Experiment gives Ca (Fm-3m) a work function of 2.9 eV (approximate). We ran PBE+D3(BJ) on the (110) surface plane of fcc Ca (No. 225) (9.6 Å thick) and found that its work function is 2.84 eV.
When the (100) surface plane of TaWN<sub>2</sub> (No. 44) (8.8 Å thick) is calculated with DFT-PBE, the work function is 4.44 eV.
We ran SCAN on the (001) surface plane of MnP-type PtGe (No. 62) (12.2 Å thick) and found that its work function is 4.79 eV.
Experiment gives Te (P3121) a work function of 4.95 eV. When the (0001) surface of Te (P3121) (10.0 Å film) is calculated with DFT-HSE06, the work function is 4.78 eV.
In experiments on Tc (P63/mmc), the work function is 4.58 eV (polycrystal). We ran vdW-DF on the (10-10) surface plane of hcp Tc (No. 194) (7.1 Å thick) and found that its work function is 4.12 eV.
We ran PBEsol+SOC on the (10-10) surface plane of Re<sub>2</sub>C (No. 194) (5.0 Å thick) and found that its work function is 4.87 eV.
As measured, the (110) surface of W (Im-3m) has a work function of 5.25 eV ((110) face, clean surface before Cs exposure). When the (110) surface of W (Im-3m) (11.2 Å film) is calculated with BLYP+SOC, the work function is 4.44 eV.
We ran DFT-PBEsol on the (11-20) surface plane of Hf<sub>2</sub>TiCN<sub>2</sub> (No. 156) (6.3 Å thick) and found that its work function is 3.46 eV.
Measurements on the (110) surface of NiAl (Pm-3m) find a work function of 4.81 eV (CsCl structure (B2), (110) face, photoemission low-energy cutoff). We ran PW91 on the (110) surface plane of B2 NiAl (No. 221) (6.1 Å thick) and found that its work function is 4.75 eV.
When the (010) surface of TaWMo2Si8 (Cmm2) (3.9 Å film) is calculated with DFT-PBEsol, the work function is 4.47 eV.
When the (10-11) surface of RhCo (R-3m) (9.0 Å film) is calculated with DFT-PBEsol, the work function is 4.89 eV.
When the (001) surface plane of Ag<sub>2</sub>CuAl<sub>2</sub> (No. 12) (13.9 Å thick) is calculated with DFT-PBE, the work function is 4.06 eV.
Measurements on the (110) surface of Mo (Im-3m) find a work function of 4.95 eV ((110) face). We ran DFT-PBE on the (110) surface plane of Mo (13.4 Å thick) and found that its work function is 4.52 eV.
We ran vdW-DF on the (001) surface of HfGe2 (Cmcm) (9.4 Å film) and found that its work function is 4.08 eV.
As measured, CrSi (P213) has a work function of 3.47 eV (298 K). When the (11-20) surface plane of CrSi (No. 194) (4.2 Å thick) is calculated with DFT (LDA), the work function is 4.95 eV.
Experimentally, Rh (Fm-3m) has a work function of 4.98 eV (thermionic). When the (311) surface plane of Rh (9.1 Å thick) is calculated with r²SCAN+rVV10, the work function is 4.90 eV.
We ran DFT-PBEsol on a (100) thin film of CoCu<sub>4</sub> (parent-cubic {211} orientation, thickness of about 7 Å, with replacement of the outermost copper by ruthenium) and found that its work function is 4.96 eV.
We ran PW91 on the (100) surface plane of TiGeSi (No. 43) (4.9 Å thick) and found that its work function is 4.68 eV.
Experimentally, the (110) surface of LaB6 (Pm-3m) has a work function of 2.65 eV (single crystal, (110) face, 300 K, field-emission retarding potential). When the (110) surface of LaB6 (Pm-3m) (5.8 Å film) is calculated with DFT (LDA), the work function is 5.01 eV.
When the (11-20) surface plane of HfZrN<sub>2</sub> (No. 187) (7.9 Å thick) is calculated with DFT-PBE, the work function is 3.83 eV.
We ran PBE+D3(BJ) on a sheet of PdTa2S4Se2 (Cm) (1 layer) (remark: doubtful) and found that its work function is 5.30 eV.
We ran DFT-PBE on the (010) surface plane of Nb<sub>2</sub>AsP (No. 44) (5.1 Å thick) and found that its work function is 4.39 eV.
We ran DFT-PBEsol on the (10-11) surface plane of MgAl<sub>2</sub> (No. 164) (5.1 Å thick) and found that its work function is 4.00 eV.
When the (311) surface plane of fluorite-type LaH<sub>2</sub> (No. 225) (10.1 Å thick) is calculated with DFT-PBEsol, the work function is 2.54 eV.
We ran DFT-PBE on the (001) surface plane of Ni<sub>3</sub>Sn<sub>4</sub> (No. 12) (15.0 Å thick) and found that its work function is 4.06 eV.
When the (11-20) surface plane of BaAu<sub>2</sub> (No. 191) (12.0 Å thick) is calculated with DFT-r2SCAN, the work function is 3.16 eV.
We ran DFT-PBE on the (111) surface plane of L12 PdCu<sub>3</sub> (No. 221) (6.4 Å thick) and found that its work function is 4.94 eV.
In experiments on Ti2O3 (R-3c), the work function is 3.9 eV (single crystal, (10-12) face, UHV cleaved). We ran DFT (LDA) on the (100) surface plane of Th2S3-type Ti<sub>2</sub>O<sub>3</sub> (7.8 Å thick) and found that its work function is 5.06 eV.
When the (001) surface plane of cubic SiP<sub>2</sub> (11.4 Å thick) is calculated with optB88-vdW, the work function is 5.13 eV.
Experimentally, ZrN (Fm-3m) has a work function of 3.9 eV. We ran DFT (LDA) on the (10-10) surface of ZrN (P63/mmc) (5.5 Å film) and found that its work function is 3.66 eV.
When P substituting for Te (site 3 of 6) in a sheet of BiSb3Te6 (1 in 18) is calculated with DFT-r2SCAN, the work function is 4.76 eV.
Measurements on TiSi2 (Fddd) find a work function of 3.95 eV. When the (010) surface plane of C54 TiSi<sub>2</sub> (6.2 Å thick) is calculated with PW91, the work function is 4.70 eV.